Calculated properties

Compound & Symmetry & System & Theory & Remark & Result & experimental value \\
\hline
NbVB$_{2}$ & Amm2 & - & vdW-DF3-opt1 & - & average DOS within approximately ±0.2 eV of the Fermi level 0.294 states/eV per atom; average v$_{F}$ 4.303 10⁵ m/s & - \\
boron(III) chloride & P6$_{3}$/m & at 1 GPa & PBEsol+D3 & - & calculated band gap 3.92 eV & - \\
Sn$_{3}$Ge$_{2}$Si$_{3}$ & P3m1 & at 0.5 GPa & PBEsol & - & softest optical mode frequency at q = 0 (negative if unstable) 31.83 1/cm & - \\
BaCdAg$_{2}$Zn & F222 & - & r2SCAN+SOC & - & formation enthalpy -0.19 eV/atom & - \\
Sr2Fe2OS2F2 & I4/mmm & - & PBEsol+SOC & - & average DOS within approximately ±0.2 eV of the Fermi level 0.476 states/eV per atom; maximum site-projected spin moment 3.356 μB; maximum magnitude of the site-projected orbital moment 0.052 μB & ordered moment = 3.3 μB (for Fe, 12 K, neutron powder diffraction) \\
AgCuGa$_{2}$ & I4/mmm & - & r2SCAN-L & - & volume per atom 15.6 Å³/atom & - \\
TiZnBi & I4/mmm & +3.6% shear strain between [110] and [001] & PET-OMat-S (machine-learned potential) & - & softest optical mode frequency at q = 0 (negative if unstable) 54.62 1/cm & - \\
Ca$_{4}$H$_{6}$BrCl & C2/m & - & LDA & doubtful & m$_{e}$* 0.72 m0 & - \\
RhCu$_{2}$In & P4/mmm & - & LDA & - & volume per atom 13.6 Å³/atom & - \\
SnGeS$_{4}$ & P2$_{1}$ & - & r2SCAN+SOC & - & formation enthalpy -0.35 eV/atom & - \\
alpha-cristobalite silicon(IV) oxide & P4$_{1}$2$_{1}$2 & - & PBEsol & without LO-TO splitting & ω$_{max}$(Γ) 1184 1/cm & highest zone-centre phonon = 1196 cm⁻¹ (powder, infrared spectroscopy) \\
silver indium ditelluride & I-42m & -0.5% biaxial strain in the (110) plane & r2SCAN & - & strain energy 0.266 meV per atom; mean in-plane stress σ$_{∥}$ (positive = tensile) -0.244 GPa & - \\
TiN & F-43m & - & PBEsol & - & average DOS within approximately ±0.2 eV of the Fermi level 0.434 states/eV per atom; average v$_{F}$ 5.055 10⁵ m/s; Voigt–Reuss–Hill shear modulus 84.66 GPa; Hill Young's modulus E$_{H}$ 224.6 GPa; energy relative to the rock-salt phase 379.1 meV per atom; Voigt-Reuss-Hill Poisson ratio ν$_{VRH}$ 0.327 & TiN (Fm-3m): shear modulus = 176.2 GPa, Young's modulus = 345 GPa, Poisson's ratio = 0.25 \\
Pt$_{2}$AgCu$_{3}$ & P4/mmm & - & r2SCAN+D3(BJ) & - & average DOS within approximately ±0.2 eV of the Fermi level 0.420 states/eV per atom & - \\
SrInO$_{6}$I & P312 & - & B3LYP & without LO-TO splitting & ω$_{max}$(Γ) 688 1/cm & - \\
MgPtPd$_{2}$ & P4/mmm & +1% biaxial strain in the (001) plane & LDA & - & volume per atom 14.6 Å³/atom & - \\
VMnAl$_{2}$ & F-43m & - & HLE17 & - & calculated minimum direct energy gap 0.388 eV & - \\
ZrAs$_{2}$O$_{6}$F$_{2}$ & P-3m1 & at 6 GPa & evGW@r2SCAN & - & calculated band gap 7.36 eV & - \\
GeBiTe3 & R-3 & - & r2SCAN+D3(BJ)-ATM & doubtful & relative permittivity ε$_{r}$ (electronic contribution, averaged over directions) 14.39; polarization-averaged long-wavelength refractive index 3.793 & - \\
Ge$_{3}$Si$_{2}$ & I4$_{1}$/amd & - & r2SCAN & - & calculated minimum direct energy gap 0.609 eV & - \\
TaMoInC & P-3m1 & - & HSE06 & - & calculated band gap 0.00 eV & - \\
Ba$_{3}$Ga$_{2}$WO$_{9}$ & P-3m1 & - & r2SCAN & without LO-TO splitting & ω$_{max}$(Γ) 784 1/cm & - \\
In2GaAlP4 & Pm & - & HSE06 & - & calculated minimum direct energy gap 1.778 eV & - \\
NbFePtPd & I-4m2 & on the lattice of VFePtPd & PBEsol & without LO-TO splitting & ω$_{max}$(Γ) 229 1/cm & - \\
BaCu$_{3}$O$_{4}$ & Cmmm & +3% biaxial strain in the (010) plane & r2SCAN & - & total magnetic moment per atom 0.12 μB/atom & - \\
kotulskite (PdTe) & P63/mmc & -1.2% uniaxial strain along [1-100] & r2SCAN & - & average DOS within approximately ±0.2 eV of the Fermi level 0.512 states/eV per atom; average v$_{F}$ 5.768 10⁵ m/s; strain energy 0.520 meV per atom; stress along the uniaxial loading direction (positive for tension) -0.664 GPa & - \\
Sn$_{2}$SeS$_{3}$ & C2 & - & PBEsol & - & formation enthalpy -0.31 eV/atom & - \\
Pb$_{2}$ZnSnSe$_{4}$ & P2/m & - & r2SCAN & - & softest optical mode frequency at q = 0 (negative if unstable) -68.09 1/cm & - \\
1T-hafnium(IV) sulfide & - & +1.5% uniaxial strain along [11-20] & rev-vdW-DF2 & - & strain energy 1.960 meV per atom; stress along the uniaxial loading direction (positive for tension) 1.949 GPa & - \\
InAl$_{3}$P$_{2}$Bi$_{2}$ & Cmm2 & - & TASK & - & calculated band gap 0.86 eV & - \\
Ta$_{8}$Si$_{3}$C & P422 & - & r2SCAN+rVV10 & - & volume per atom 15.2 Å³/atom & - \\
ZrIr$_{2}$Zn & Fm-3m & - & PBEsol & - & average DOS within approximately ±0.2 eV of the Fermi level 0.126 states/eV per atom; ħω_p (directional average) 2.215 eV; direction-averaged resistivity scaling figure of merit (ρ$_{0λ}$) 63.36 10⁻¹⁶ Ω m² & - \\